[r²SCAN] Cs2SmReN4 (Pmn2_1, No. 31): volume per atom = 22.0 Å³/atom
[PBEsol] ScNbN2 (R-3m, No. 166): volume per atom = 10.7 Å³/atom
[r2SCAN+rVV10] SrLa2Si2O8 (R-3m, No. 166): volume per atom = 12.7 Å³/atom
[r²SCAN] ScW3C (P4/mmm, No. 123): volume per atom = 14.8 Å³/atom
[r²SCAN] fresnoite (Ba2TiSi2O8): volume per atom = 14.7 Å³/atom; vs expt.: volume 14.55 Å³/atom (diffraction)
[r²SCAN] CdGa2SnN4 (Pmn2_1, No. 31): volume per atom = 13.3 Å³/atom
[r2SCAN+U] delafossite CuCoO2, spin polarization neglected: volume per atom = 9.8 Å³/atom; vs expt.: CuCoO2 (R-3m): volume 10.05 Å³/atom (diffraction)
[r²SCAN] Y2O2Te (I4/mmm, No. 139): volume per atom = 19.2 Å³/atom
[r2SCANh] Zn3Te2S (Cc, No. 9): volume per atom = 25.3 Å³/atom
[r²SCAN] Gd3GaO6 (Cmc21): volume per atom = 13.9 Å³/atom; vs expt.: volume 13.90 Å³/atom (293 K, diffraction)
[r2SCAN+U] Ti7O13 (P-1, No. 2): volume per atom = 10.7 Å³/atom; vs expt.: volume 10.52 Å³/atom (diffraction)
[HSEsol] AgIn3Sb2Te2 (P-4m2, No. 115): volume per atom = 33.4 Å³/atom
[r²SCAN] FeCo2B3 (Cmcm, No. 63): volume per atom = 7.7 Å³/atom
[r²SCAN] LiTiRu2 (Fm-3m, No. 225): volume per atom = 13.3 Å³/atom
[r²SCAN] ZnH2 (P4_2/mnm, No. 136): volume per atom = 8.5 Å³/atom
[r2SCAN+rVV10] Cs2Cu2In2Te5 (I-4, No. 82): volume per atom = 35.9 Å³/atom
[r²SCAN] Mg2Cu3Ge (R-3m, No. 166): volume per atom = 14.5 Å³/atom
[r²SCAN] Tl2HgS2 (P-1): volume per atom = 29.5 Å³/atom
[r²SCAN] Mn2Al3Ge (C2, No. 5): volume per atom = 14.2 Å³/atom
[r²SCAN] ZnSb2 (P2_1/c, No. 14): volume per atom = 31.0 Å³/atom
[r²SCAN] TaMo3O8 (P1, No. 1): volume per atom = 11.2 Å³/atom
[r²SCAN] Ca2Cu9Au (Imm2, No. 44): volume per atom = 15.3 Å³/atom
[r²SCAN] B2O3 (Aea2, No. 41): volume per atom = 7.3 Å³/atom; vs expt.: B2O3 (P3121): volume 9.05 Å³/atom (diffraction)
[r2SCAN+U] FeNbO4 (P-421m): volume per atom = 11.1 Å³/atom; vs expt.: FeNbO4 (P2/c): volume 10.82 Å³/atom (diffraction)